First-principles data

barium sulfate (space group Pnma)
functional: vdW-DF2
B0: 54 GPa
experiment: bulk modulus 58.9 GPa (barite, isotropic polycrystalline average)

rock-salt thulium monotelluride (space group Fm3̄m), 4f electrons in the valence
functional: LDA+U
remark: without LO-TO splitting
highest phonon wavenumber at q = 0 (without LO–TO splitting): 117 cm⁻¹
experiment: zone-centre TO phonon 115 cm⁻¹ (IR reflectivity)

K4Si23 (space group Pm-3n)
functional: r²SCAN
cell length a: 10.285 Å
experiment: a = 10.275 Å (clathrate I)

zinc-blende GaP (space group F-43m), on the r2SCAN structure
functional: r2SCAN with independent particles and HSE06's gap, where absorption reaches 1 per μm
remark: by direct transitions alone, 0.58 eV above the indirect gap
calculated optical gap: 2.84 eV
experiment: band gap 2.26 eV (approximate)

Sr₂Bi₂O₅ (strontium bismuth oxide) (space group Pnma)
functional: HSE06+D3
formation energy: -2.04 eV atom⁻¹

dicalcium cuprate (space group Immm)
functional: PBEsol
calculated energy gap: 0.15 eV
experiment: band gap 1.7 eV (electron spectroscopy)

D03 GaFe₃ (space group Fm3̄m)
functional: OFR2
magnetic moment per atom: 1.59 μB per atom

NaBa₂Cu₃S₅ (sodium barium copper sulfide) (space group C2/m)
functional: r2SCANh
calculated lowest direct bandgap: 1.81 eV

cubic perovskite barium zirconate
functional: BEEF-vdW, with its ensemble's spread
formation energy: -3.35 eV atom⁻¹
experiment: formation enthalpy -1779 kJ/mol, or -3.688 eV/atom (cubic perovskite, powder, 298.15 K, bomb calorimetry)

K₃B₆O₁₀Br (space group R3m)
functional: PBEsol
cell length a: 10.106 Å
unit cell dimension c: 8.893 Å
experiment: a = 10.125, c = 8.869 Å (296 K, diffraction)

rubidium dihydrogen phosphate (space group I4̄2d)
functional: optB88-vdW
V/N: 12.9 Å³/atom
experiment: RbH2PO4 (Fdd2): volume 13.04 Å³/atom (diffraction)

Nb-Au compound NbAu₂ (space group P6/mmm)
functional: PBE
cell length a: 4.689 Å
unit cell dimension c: 2.764 Å
experiment: a = 4.61, c = 2.72 Å (diffraction)

tellurobismuthite (bismuth telluride)
functional: PBE+D3
P-wave velocity: 2.92 km/s
shear sound velocity: 1.71 km/s
Debye temp.: 166 K
experiment: longitudinal speed of sound 2600 m/s, or 2.6 km/s (bulk reference value), transverse speed of sound 1.55 km/s (polycrystal, 300 K, resonant ultrasound), Debye temperature 155.5 K (0 K, calorimetric, maximum-melting composition, slightly Bi-rich)

yttrium nickel borocarbide (space group I4/mmm)
functional: PBEsol
formation energy: -0.56 eV atom⁻¹

berthierite (FeSb₂S₄)
functional: B3LYP
remark: in its own antiferromagnetic order
magnetic moment per atom: 0.00 μB per atom

marcasite-type iron diselenide (space group Pnnm)
functional: PBE+U
effective isotropic shear modulus μ: 28.3 GPa
E (polycrystalline average): 72.4 GPa
Poisson's ratio (polycrystalline average): 0.279
C11: 125 GPa
C12: 35.8 GPa
C13: 32.1 GPa

wurtzite CdS (space group P63mc)
functional: LAK
C33: 87.4 GPa
C44: 17.6 GPa
C66: 16.4 GPa
experiment: C33 91.83 GPa (hexagonal, single crystal, 298 K), C44 15 GPa (greenockite, 298 K), C66 16.3 GPa (300 K)

frohbergite (iron ditelluride)
functional: B3LYP
calculated energy gap: 1.81 eV
experiment: band gap 0.35 eV (electrical transport)

α-AgGaO2 (space group R-3m)
functional: vdW-DF-cx
cell length a: 2.992 Å
unit cell dimension c: 18.613 Å
experiment: a = 2.989, c = 18.523 Å (3-layer polytype, powder XRD)

ZrCl4 (space group P2/c)
functional: r2SCAN+rVV10
cohesive energy: 4.41 eV atom⁻¹
experiment: cohesive energy 4.28 eV per atom (heats of formation)

KI (space group Fm-3m)
functional: B3LYP
static εr: 5.9
experiment: static permittivity 5 (single crystal, 293 K, at 1 MHz)

Ruddlesden–Popper Sr3Ti2O7 (space group I4/mmm)
functional: RPBE
formation energy: -2.90 eV atom⁻¹

calcite-type vanadium borate (space group R3̄c)
functional: r2SCANh
V/N: 8.9 Å³/atom
experiment: volume 8.64 Å³/atom (diffraction)

B2 ScCu (space group Pm-3m)
functional: r2SCAN+rVV10
V/N: 16.8 Å³/atom
experiment: volume 17.26 Å³/atom (diffraction)